DFT results

r²SCAN predicts that CdZn4Se4Te in R3m (P = 1.5 GPa) has a V/N of 24.4 Å³ per atom.
r²SCAN gives RhPt5 in C2/m (+2.4% uniaxial strain along [100]) (remark: without LO-TO splitting) a highest Γ-point phonon frequency of 202 1/cm.
r²SCAN gives Ni2SiO4 in Fd-3m (-0.8% biaxial strain parallel to (110)) a V/N of 9.2 Å³ per atom. In the lab, unstrained Ni2SiO4 (Fd-3m) shows a volume of 9.30 Å³/atom (296 K, diffraction).
GGA-PBEsol predicts that MnRuCoAl in F-43m has an incompressibility of 225 GPa.
r²SCAN predicts that Cu3PdNi4 in R-3m has a magnetic moment per atom of 0.31 μB/atom.
GGA-PBEsol gives NaZr2PTe2 in R-3m (using the NaZr2AsTe2 cell parameters) (remark: without LO-TO splitting) a highest Γ-point phonon frequency of 346 1/cm.
rVV10 gives BaTlSCl in R3m an ω_max(Γ) of the simulation cell of 205.1 1/cm.
rev-vdW-DF2 predicts that 2H-WSe2 (-3% strain applied along the [11-20] axis) (remark: without LO-TO splitting) has a highest Γ-point phonon frequency of 303 1/cm. As measured, unstrained WSe2 (P63/mmc) has a highest zone-centre phonon of 310 cm⁻¹ (resonant Raman scattering).
r²SCAN gives LaZrCo2Ga2 in P-3m1 a D_calc of 7.235 g/cc, an average nearest-neighbor distance ⟨d_NN⟩ of 2.609 Å, an a of 4.239 Å, a c of 7.188 Å and a mean distance d_avg of the 4 nearest atoms from the Ga site of 2.512 Å.
r²SCAN gives W2VSi2C5 in P3m1 an E_f of 0.17 eV atom⁻¹.
OFR2 predicts that NiCu in Pm-3m (using the PdCu cell parameters) has a magnetic moment per atom of 0.11 μB/atom.
WC gives SrCdSn2P4 in I-4 (remark: doubtful: it includes the strain energy of another functional's geometry) an E_f of -0.22 eV atom⁻¹.
r²SCAN gives In2B3As4Sb in Cm a mean distance d_avg of the 4 nearest atoms from the B site of 2.178 Å.
HSE gives ZnSnF6 in R-3 a theoretical minimum direct band gap of 6.273 eV.
WC gives MnIr3 in P4/mmm (+1.5% biaxial strain parallel to (110)) (remark: not the ground state) a density of states within about 0.4 eV of the Fermi energy of 1.022 states/eV per atom and a maximum local spin moment of 2.445 Bohr magnetons.
r²SCAN gives Cs2PbZn2O4 in C2/m (remark: without LO-TO splitting) a highest Γ-point phonon frequency of 487 1/cm.
SCAN gives AlLaSn in I4/mmm (remark: doubtful: the average over energy may be far from the value at the Fermi level itself, and can even change the other way) a density of states within about 0.2 eV of the Fermi energy of 0.606 states/eV per atom.
PET-OMAD-S+D3(BJ) (machine-learned potential) predicts that Ba2CuAgCd2S5 in Cm has an E_f of -1.14 eV atom⁻¹.
GGA-PBEsol predicts that Al5AsSb4 in R3m ((0001) in-plane biaxial strain of -2.4%, no out-of-plane cell relaxation) has a theoretical band gap of 0.51 eV.
PET-OMAD-S+D3(BJ) (machine-learned potential) gives zincblende InSb an orientation-averaged phonon thermal conductivity at 300 K of 13.19 W/(m·K) and an orientation-averaged phonon thermal conductivity at 300 K for isotopically pure material of 13.28 W/(m·K). In experiments on it, the thermal conductivity is 16 W/(m K) (sphalerite, 300 K).
HSE gives CoSb2-type IrN2 (-2.4% strain applied along the [010] axis) an a of 4.819 Å, a lattice constant b of 4.754 Å, a c of 4.860 Å, a D_calc of 13.82 g/cc, an average nearest-neighbor distance ⟨d_NN⟩ of 1.602 Å and a minimum first-shell distance around Ir of 1.991 Å.
rev-vdW-DF2 gives LaPtP in P-6m2 an E_f of -1.42 eV atom⁻¹.
PBEsol+D3(BJ) predicts that Mg3Cd3Se2Te4 in P3m1 has an orientationally averaged effective hole mass (harmonic average) of 0.283 m0.
HSE predicts that TaNbWRu in P4mm has an E_f of -0.35 eV atom⁻¹.